Simulation summary

We ran HSE06 on In5Au3Ag3Pd (P3m1) and found that its ΔHf is -0.1 eV per atom.
When Sn3TiS8 (P3m1) is calculated with HSE06+D3(BJ), the computed band-gap energy is 1.4 eV.
When Al3In3P5Sb (P3m1) ((10-10) plane strained biaxially by +3%, remaining dimensions unchanged) is calculated with MACE-MPA-0 (machine-learned potential), the E_strain is 21.97 meV per atom and the average in-plane stress (σxx + σyy)/2 (tensile > 0) is 4.424 GPa.
When PdIrScB2 (I-4m2) is calculated with r2SCAN, the ΔHf is -0.6 eV per atom.
In the lab, LaFeO3 (Pnma) shows a volume of 12.11 Å³/atom (diffraction). When cubic LaFeO3 (Pm-3m) is calculated with PBEsol (remark: doubtful), the cell volume per atom is 11 Å^3/atom.
When ScInGe2O7 (C2) is calculated with MACE-MPA-0+D3(BJ) (machine-learned potential), the cell volume per atom is 13 Å^3/atom.
We ran PET-MAD-S 1.6 (machine-learned potential) on Al5CdIr6 (Cmmm) and found that its GH is 119.4 GPa, its Hill Young's modulus EH is 301.2 GPa, its Voigt-Reuss-Hill Poisson ratio ν_VRH is 0.262, its longitudinal sound speed in the polycrystalline material is 5.173 km/s, its isotropic aggregate VS is 2.939 km/s and its Debye temperature from elastic wave velocities is 403.4 K.
We ran PBEsol+DMFT on Co6NiTi (P4/mmm) (P4/mmm ordering, 67% unlike pairs) and found that its maximum PM-phase persistent d-shell moment is 0.535 Bohr magnetons, its largest instantaneous d-shell moment m_inst is 1.612 Bohr magnetons and its mass enhancement factor is 1.881.
We ran MACE-MPA-0 (machine-learned potential) on Bi2SnK2Rb2 (R-3m) and found that its second-order elastic constant C44 is 3.38 GPa, its Voigt-Reuss-Hill Poisson ratio ν_VRH is 0.316, its longitudinal sound speed in the polycrystalline material is 2.195 km/s, its isotropic aggregate VS is 1.140 km/s and its Debye temperature from elastic wave velocities is 101.8 K.
We ran PBEsol on Ga4In3P3As4 (R3m) and found that its ΔHf is -0.2 eV per atom.
In experiments on RhTa (phase not stated), the band gap is 0 eV (a metal, no gap). We ran HSE06 on RhTa (Pmma) and found that its computed band-gap energy is 0.0 eV.
We ran PET-MAD-S 1.6 (machine-learned potential) on Mg2SnCdS4 (C2/m) (remark: without LO-TO splitting) and found that its ω_max(Γ) is 280 cm^-1.